Simulation summary

[r2SCAN0] rock-salt sodium fluoride (Fm-3m, #225): theoretical direct gap E_g^dir = 10.04 eV, density = 2.93 g/cc, formation energy ΔE_cp relative to the most competing phases = -662 meV/atom; vs measured: band gap = 11.5 eV, density = 2.78 g/cm³ (villiaumite)
[r2SCAN+rVV10] tetragonal CrBi3As (P4/nmm, #129): maximum atomic magnetic moment μ_max = 3.00 μB, net magnetization = 0.00 T, magnitude of the spin polarization at the Fermi level = 0.00 %, FM stabilisation energy against the most favourable competing order = -102 meV per magnetic atom
[r²SCAN] orthorhombic RuOs2O6 (Pnnm, #58), (011)-oriented surface: electron work function = 5.04 eV
[r²SCAN] orthorhombic Mg2WFe (Cmcm, #63): atomic volume = 17.2 Å³ per atom
[a test of r2SCAN+U's magnetic order (no splitting calculated)] orthorhombic DyCrGeO5 (Pbam, #55): HSE06-calculated average altermagnetic (AM) splitting of opposite-spin bands = 0.000 eV
[r2SCAN+rVV10] orthorhombic CoGaSe3 (Pmc21, #26): theoretical electronic band gap = 0.90 eV
[HSE06] CsBa2Be2(BC4O12)(CO3)2 (I-42d): theoretical direct gap E_g^dir = 6.73 eV, density = 3.31 g/cc, formation energy ΔE_cp relative to the most competing phases = 26 meV/atom
[HSE06] monoclinic NaAlTe2 (C2, #5): theoretical direct gap E_g^dir = 2.83 eV, theoretical band gap with SOC = 2.62 eV
[r²SCAN] triclinic Li2SrCr2Se5 (P1, #1) (remark: the magnetic order is undecided): maximum atomic magnetic moment μ_max = 2.95 μB, net magnetization = 0.33 T, FM stabilisation energy against the most favourable competing order = 0.0 meV per magnetic atom
[HSE06+D3] trigonal MnGeTeO6 (P-31c, #163): maximum atomic magnetic moment μ_max = 4.34 μB, net magnetization = 0.00 T, FM stabilisation energy against the most favourable competing order = -4 meV per magnetic atom
[r²SCAN] orthorhombic InZr2TiN5 (Pnma, #62): formation energy from the elements = -1.37 eV per atom
[r2SCAN+rVV10] rhombohedral yttrium borate (R-3c, #167): atomic volume = 11.8 Å³ per atom; vs measured: YBO3 (Cmcm): volume = 10.89 Å³/atom (diffraction)